Calculated properties

Crystal; Space group; System; Theory; Remark; Result; expt.
LiHS; Pmc21; neutral v_S (site 2 of 2), 24-atom cell, from the pure elements; LDA; doubtful: it includes the strain energy of another functional's geometry; defect formation enthalpy ΔHf 2.50 eV; -
NbVN2; P3m1; -; PBEsol; -; computed band-gap energy 0.00 eV; -
Rb2SnBr4Cl2; I4/mmm; -; PBEsol; -; "max. Γ phonon freq. (computed cell) 287.7 cm⁻¹; ΔE_mix vs. Fm-3m Rb2SnBr6 and Fm-3m Rb2SnCl6 3.790 meV/atom"; -
Sr2CuO4; I4/mmm; (001) surface, 6.1 Å film; PBEsol; -; work function φ 3.81 eV; -
ordered Ge0.5Si0.5O2; C2; -; r2SCAN; doubtful: it includes the strain energy of another functional's geometry; formation enthalpy -2.36 eV per atom; -
ordered In0.75Ga0.25As0.5Sb0.5 (010); Cm; 8.8 Å film; HSE06; -; computed band-gap energy 1.38 eV; -
zinc-blende InAs; -; Si_As, 1 in 16; PBE; -; substitution energy 1.41 eV; -
PtS2; P-3m1; sheet, 2 layers; LDA; -; VBM depth below vacuum 5.45 eV; -
SnPbSeTe (100); P4/nmm; 4.4 Å film; LAK; -; computed smallest direct gap 1.393 eV; -
orthorhombic BaCl2; Pnma; Te substituting for Cl (12-fold site), 6.25% Te; WC; -; "total magnetic moment per cell 1 μB; maximum spin magnetic moment on a single atom 0.701 μB"; -
ordered Ta0.5Nb0.5WSe4; Pmm2; Bi_Se (site 3 of 4), 1 in 16; MACE-MPA-0 (machine-learned potential); doubtful: it includes the strain energy of another functional's geometry; substitution energy 1.84 eV; -
Ti2CoPtSi2 (010); P21/m; 3.7 Å film; PBE; -; work function φ 4.41 eV; -
cubic CoSe2; -; -; PET-OMat-S (machine-learned potential); -; formation enthalpy -0.28 eV per atom; formation enthalpy = -105.5 kJ/mol (298.15 K, selected mean of calorimetric and electrochemical cell values)
YAuPb; F-43m; neutral Au vacancy, 24-atom cell, from the pure elements; r2SCAN; -; defect formation enthalpy ΔHf 1.59 eV; -
ordered Ga0.8Al0.2Sb; R3m; -; PET-OMAD-S+D3(BJ) (machine-learned potential); -; "C44 23.19 GPa; Poisson's ratio (Hill) 0.288; empirically predicted hardness HV 3.999 GPa; longitudinal wave velocity of the polycrystalline aggregate 4.023 km s⁻¹; speed of sound (shear waves, polycrystal) 2.195 km s⁻¹; Debye temperature derived from elastic moduli 241.1 K"; -
MnFePdSi (110); F-43m; 4.1 Å film; PW91; doubtful: it includes the strain energy of another functional's geometry; specific surface energy 1.50 J/m^2; -
Cs2SnBrCl5; I4mm; -; PBEsol; -; "speed of sound (shear waves, polycrystal) 1.284 km s⁻¹; Debye temperature derived from elastic moduli 134.4 K"; -
demicheleite-(I) (BiSI); -; -; PBEsol; -; cell volume per atom 29.9 A^3/atom; volume = 29.62 Å³/atom (diffraction)
ordered Ta2Mo0.5W0.5CN2; Cm; -; r2SCAN; -; "density 13.20 g/cm^3; ⟨dNN⟩ 2.076 Å; lattice parameter a 10.35 Å; b lattice parameter 5.779 Å; c 5.247 Å; angle β between the conventional lattice vectors a and c 119.7 degrees"; -
ordered Sn0.25Si0.25Ge0.5; Cm; -; RPBE; -; formation enthalpy 0.06 eV per atom; -
zinc-blende SiGe; F-43m; neutral Ge vacancy, 54-atom cell, Ge-rich; optB88-vdW; doubtful: it includes the strain energy of another functional's geometry; defect formation enthalpy ΔHf 2.53 eV; -
ordered In0.5Al0.5As0.5Sb0.5; R3m; -; r2SCAN; -; "lattice parameter a 3.920 Å; c 20.94 Å"; -
ζ-Nb2O5; -; N_O (next to 1 Nb), 1 in 20; PBE; -; "total magnetic moment per cell 1 μB; maximum spin magnetic moment on a single atom 0.527 μB"; -
α-NaFeO2; R-3m; -; PBE; not the ground state; "lattice parameter a 3.056 Å; c 16.28 Å"; a = 3.027, c = 16.12 Å (α)